{"compound": "TaZrSi4", "space_group": "Amm2", "method": "SevenNet-l3i5 (machine-learned potential)", "remark": "without LO-TO splitting", "top zone-centre optical mode [cm-1]": 385}
{"compound": "W3Ta2Ge5Si5", "space_group": "Cm", "system": "uniaxial [010] strain of -3.6%, laterally clamped", "method": "PBEsol", "mean density of states in a window of roughly ±0.4 eV centred on EF [states/eV per atom]": 0.255, "energy difference ΔE with respect to the unstrained lattice [meV per atom]": 28.25, "uniaxial stress (tension positive) [GPa]": -18.07}
{"compound": "Ag2Li", "space_group": "P6/mmm", "method": "PBE+D3(BJ)", "cell volume per atom [Å3/atom]": 17}
{"compound": "In2GeSiO7", "space_group": "Cm", "system": "(001) biaxial strain, ε = +1.5%", "method": "SCAN", "electron effective mass m* [mₑ]": 0.31}
{"compound": "Cu2NiCo", "space_group": "Imm2", "system": "uniaxial strain ε = +3% along [001]", "method": "PBE", "net magnetic moment μ [μB per atom]": 0.5}
{"compound": "GaAlIn2N3As", "space_group": "Cm", "method": "PBEsol", "mean density of states in a window of roughly ±0.2 eV centred on EF [states/eV per atom]": 0.115}
{"compound": "MoTaSSe3", "space_group": "P3m1", "method": "PBE", "mean density of states in a window of roughly ±0.2 eV centred on EF [states/eV per atom]": 0.443}
{"compound": "SnHfGe3SiN8", "space_group": "Pm", "method": "optB88-vdW", "cell volume per atom [Å3/atom]": 14}
{"compound": "Pb6C5Ge", "space_group": "P3m1", "method": "rVV10", "E_f [eV atom⁻¹]": 1.3}
{"compound": "Ti2CaO4", "space_group": "Cmcm", "system": "uniaxial strain ε = -0.8% along [010]", "method": "GFN1-xTB (tight binding)", "cell volume per atom [Å3/atom]": 7, "experimental value": "unstrained Ti2CaO4 (Cmcm): volume = 10.87 Å³/atom (diffraction)"}
{"compound": "O3-CrKS2", "system": "at the lattice parameters of KTiS2", "method": "WC", "largest single-site spin moment (m_max) [μ_B]": 2.805, "experimental value": "unstrained CrKS2 (R-3m): ordered moment = 3.04 μB (powder, for Cr, neutron diffraction)"}
{"compound": "RuCo2Si6", "space_group": "P-3m1", "method": "SevenNet-0 (machine-learned potential)", "E_f [eV atom⁻¹]": -0.4}